Compound, Space group, System, Method, Remark, Result, lab value
rhombohedral NaTiAsCl(11-20), R3m, film thickness 7.0 Å, GGA-PBE, -, electron affinity 3.12 eV, -
monoclinic titanium niobium silicide (TiNbSi4), P21/m, -, WC, -, mean atomic volume 14.5 A^3/atom, -
orthorhombic Pt2GeSi(100), Pmma, film thickness 9.8 Å, rev-vdW-DF2, -, calculated band gap E_g 0.00 eV, -
tetragonal Ti3Ta3C4N2, P4mm, "neutral C-site vacancy (V_{C}) (site 3 of 4), 48-atom supercell, elemental reference states", LDA, doubtful: it includes the strain energy of another functional's geometry, energy of formation 1.15 eV, -
HfNiSi2, Pmn21, "(100) surface, 7.7 Å film", GGA-PBEsol, -, E_vac − E_F 4.23 eV, -
β-iron tetraphosphide(001), C2/c, film thickness 8.2 Å, GGA-PBEsol, doubtful, E_vac − E_F 5.22 eV, -
molybdenum digermanide (MoGe2), -, "(001) thin film, around 8 Å in thickness", LDA+SOC, -, calculated band gap E_g 0.00 eV, -
Sn2PbSi, P21/m, -, r2SCAN+SOC, -, DOS near E_F (about ±0.2 eV) 0.075 states/eV per atom, -
Ge3Si3N8, R3, "neutral N vacancy (next to 1 Ge and 2 Si), 28-atom cell", GGA-PBEsol, -, total magnetic moment per cell 1 μ_B; max. atomic spin moment m_s 0.083 μ_B, -
Hf2ZrCN2, P3m1, "Mo substituting for Hf (next to 3 C and 3 N), 1 in 8", GGA-PBEsol, -, DOS near E_F (about ±0.4 eV) 0.277 states/eV per atom, -
Si2CO6, C2, -, r²SCAN, -, calculated largest energy gap near the Fermi level 7.010 eV; calculated energy gap between occupied and unoccupied states 7.010 eV, -
monoclinic HfSSe, P21/m, -, PBE+D3(BJ), -, unit cell dimension a 5.972 Å; lattice parameter b 3.656 Å; cell length c 6.327 Å; volumetric mass density 6.961 g/cm^3; ⟨d_NN⟩ 2.573 Å; average distance from Se to its 3 nearest neighbors 2.669 Å, -
rhombohedral indium gallium aluminum oxide (InGa2AlO6), R3, "substitutional Cd impurity at the In site (Cd_{In}), 1 of 4 replaced", GGA-PBEsol, -, calculated largest energy gap near the Fermi level 1.986 eV; calculated energy gap between occupied and unoccupied states 0.000 eV, -
trigonal Mn-Fe compound MnFe2, P-3m1, -, GGA-PBEsol, -, DOS near E_F (about ±0.2 eV) 1.185 states/eV per atom; electron spin polarization in an energy window around E_F 52.37 %; max. atomic spin moment m_s 2.094 μ_B, -
FeB-type zirconium monosilicide, -, -, GGA-PBEsol, -, mean atomic volume 17.3 A^3/atom, volume 17.41 Å³/atom (diffraction)
tetragonal cadmium aluminum sulfide (CdAl2S4), I41/amd, "substitutional Bi impurity at the Cd site (Bi_{Cd}), 1 of 4 replaced", LAK, doubtful: it includes the strain energy of another functional's geometry, substitutional energy 3.66 eV, -
hexagonal In2TeSe, P63mc, -, r2SCAN+D3(BJ), -, ΔH_f -0.54 eV per atom, -
Sc5InN6, C2/m, -, PET-OMAD-S+D3(BJ) (machine-learned potential), -, polycrystalline shear modulus in the Voigt-Reuss-Hill approximation 146.4 GPa; E_Hill 354.5 GPa, -
tetragonal K-Mg-Bi compound KMgBi(100), P4/nmm, film thickness 7.3 Å, BLYP, -, γ_surf 0.34 J m⁻², -
InGa2N3, Cmc21, "(100) surface, 9.9 Å film", GGA-PBEsol, -, E_vac − E_VBM 6.12 eV, -
monoclinic indium gallium aluminum nitride (InGaAl2N4), Pm, "substitutional Hg impurity at the Ga site (Hg_{Ga}), 1 of 4 replaced", GGA-PBEsol, -, substitutional energy 4.54 eV, -
antifluorite dilithium selenide(111), Fm-3m, film thickness 17.2 Å, GGA-PBE, doubtful: it includes the strain energy of another functional's geometry, γ_surf 0.28 J m⁻², -
orthorhombic Sr-Ag compound SrAg2(110), Imma, film thickness 8.0 Å, r²SCAN, -, calculated band gap E_g 0.00 eV, -
trigonal barium strontium zinc arsenide (BaSrZnAs2), P3m1, "(11-20) slab, film thickness 4.4 Å", LDA, -, E_vac − E_VBM 2.69 eV, -
monoclinic W9Ge6Si10Sb2, Cm, two dopants in close proximity, rev-vdW-DF2, -, DOS near E_F (about ±0.4 eV) 0.257 states/eV per atom, -
trigonal indium gallium nitride (InGaN2), P3m1, "neutral Ga-site vacancy (V_{Ga}), 36-atom supercell, elemental reference states", PBEsol+D3, doubtful: it includes the strain energy of another functional's geometry, energy of formation 7.25 eV, -
monoclinic yttrium scandium indium nitride (YSc2InN4), P2/m, "neutral Y-site vacancy (V_{Y}), 32-atom supercell, elemental reference states", GGA-PBEsol, -, energy of formation 8.90 eV, -
Ge3Si, P63mc, "(10-10) surface, 13.6 Å film, hydrogen-capped", PBE+D3(BJ), -, E_vac − E_VBM 4.32 eV, -
hexagonal Sc-Nb compound ScNb, P-6m2, -, MACE-MPA-0 (machine-learned potential), -, ΔH_f 0.19 eV per atom, -
C54-titanium disilicide(100), -, film thickness 7.2 Å, GGA-PBEsol, -, DOS near E_F (about ±0.2 eV) 0.635 states/eV per atom, -
orthorhombic magnesium zinc oxide (MgZn2O3), Cmc21, -, GGA-PBE, -, calculated largest energy gap near the Fermi level 1.536 eV; calculated energy gap between occupied and unoccupied states 1.536 eV, "MgZn2O3 (alloy, P63mc): band gap 3.99 eV (film, optical transmission)"
B2 NiMn(110), -, film thickness 6.1 Å, GGA-PBEsol, -, DOS near E_F (about ±0.2 eV) 0.818 states/eV per atom; electron spin polarization in an energy window around E_F -9.78 %; max. atomic spin moment m_s 3.567 μ_B, -